First-principles data

Substitutional manganese on the hafnium site (Mn_Hf) in cubic Laves phase HfV2 (substitution level 1/8) was studied in r2SCAN, where its substitution energy equals 0.85 eV. La3Sn (111) [Pm-3m] (5.8 Å thick film) was studied in PBE, where its surface energy equals 0.72 J/m². Y3Sc2InN6 [Cm] was studied in PET-OMAD-S+D3(BJ) (machine-learned potential), where its shear modulus (Hill average) equals 116.3 GPa, its Young's modulus (Hill average) equals 286.5 GPa, its highest zone-centre vibration of the computed cell equals 646.9 cm⁻¹ and its energy of mixing from Sc5InN6 and Y5InN6 in the C2/m structure equals 44.28 meV/atom. In2TeSe [P3m1] was studied in SCAN (remark: doubtful: it includes the strain energy of another functional's geometry), where its formation energy equals -0.50 eV per atom. Within PET-OMAD-S (machine-learned potential), YSc2InN4 (100) [I-4m2] (4.6 Å thick film) is found to have a surface energy of 0.98 J/m². MgCd2S3 (100) [Pmn21] (6.1 Å thick film) was studied in PET-MAD-S 1.6 (machine-learned potential), where its surface energy equals 0.57 J/m². Within PBEsol, Y2ScInN4 [P4mm] is found to have an elastic constant C13 of 112.9 GPa, an elastic constant C33 of 297.3 GPa, an elastic constant C44 of 99.08 GPa, a Poisson's ratio (Hill average) of 0.245, a longitudinal speed of sound in a polycrystal of 7.148 km/s and a transverse speed of sound in a polycrystal of 4.152 km/s. Cs [P63/mmc] was studied in CHGNet 0.3.0 (machine-learned potential), where its volume equals 119.2 Å³ per atom. Measurements on Cs (Im-3m) find a volume of 110.45 Å³/atom (5 K, diffraction). A neutral arsenic vacancy (VAs) (6-fold site) in WAs2 [C2/m] (supercell of 36 atoms) was studied in PBE, where its mean outward shift of the defect site's first shell of neighbours equals -0.046 Å and its largest shift of a host atom equals 0.225 Å. MgZnTi2O6 [R3] was studied in PBE, where its energy of mixing from ZnTiO3 and MgTiO3 in the R-3 structure equals -2.639 meV/atom. Within PBE+D3(BJ), a neutral selenium-on-molybdenum antisite (SeMo) (site 2 of 2) in TaMo3Se8 [P-6m2] (supercell of 36 atoms) is found to have a mean outward shift of the defect site's first shell of neighbours of 0.147 Å and a largest shift of a host atom of 0.203 Å. MgHgI4 [P21/m] was studied in WC, where its calculated smallest direct gap equals 1.514 eV. A (100)-oriented slab of GaSn (thickness ≈ 11 Å, Si substituted for the outermost Sn) was studied in PW91, where its density of states within about 0.2 eV of the Fermi level equals 0.490 states/eV per atom. Within PBE, Li2AgPb (110) [F-43m] (9.4 Å thick film) is found to have a density of states within about 0.2 eV of the Fermi level of 0.385 states/eV per atom. Within TPSS, a neutral indium-on-yttrium antisite (InY) in Y2Sc3InN6 [C2/m] (supercell of 24 atoms) is found to have a calculated widest gap near the Fermi level of 0.995 eV and a calculated gap between filled and empty levels of 0.995 eV. MoPb2 (0001) [P6222] (10.1 Å thick film) was studied in PBEsol, where its surface energy equals 0.79 J/m². Cu4Zn (110) [I4/m] (8.2 Å thick film) was studied in revPBE, where its calculated band gap equals 0.00 eV. Within PBE, alpha-GeSe [Pnma] is found to have a calculated band gap of 0.64 eV. Experiment gives it a band gap of 1.08 eV (indirect). Within PBE+D3(BJ), a neutral aluminum vacancy (VAl) (site 2 of 3) in InAl5Sb6 [C222] (supercell of 24 atoms) is found to have a calculated widest gap near the Fermi level of 0.775 eV and a calculated gap between filled and empty levels of 0.000 eV. Sc2Pt3Si2 (010) [Pbam] (8.7 Å thick film) was studied in PBE, where its work function equals 3.42 eV. Within LDA, LiSrSb [Pnma] is found to have a calculated smallest direct gap of 0.510 eV. Substitutional chlorine on the sulfur site (ClS) in heazlewoodite (Ni3S2) (25% Cl doping, -3% biaxial strain in the (0001) plane) was studied in LDA, where its density of states within about 0.4 eV of the Fermi level equals 0.546 states/eV per atom. Within PBE, substitutional gallium on the mercury site (GaHg) in CdHgTe2 [R3m] (substitution level 1/7) (remark: doubtful) is found to have a substitution energy of -0.13 eV. Within LDA, B6PN5 [P31m] is found to have a hole mass (harmonic mean over directions) of 0.673 m_e.